Computed values

hybrid DFT (HSE06) predicts that tetragonal LiTh3AsO5 [#129] has a theoretical energy gap of 1.6 eV.
hybrid DFT (HSE06) predicts that vacancy-ordered double perovskite potassium hexaiodoplatinate [#225] has a theoretical energy gap of 1.0 eV. Experimentally, K2PtI6 (P4/mnc) has an optical gap of 1.36 eV (powder).
hybrid DFT (HSE06) gives titanite-type CaTiGeO5 [#14] a theoretical energy gap of 4.6 eV.
r2SCAN+D4 predicts that trigonal BiAuTe [#156] has a theoretical energy gap of 0.0 eV.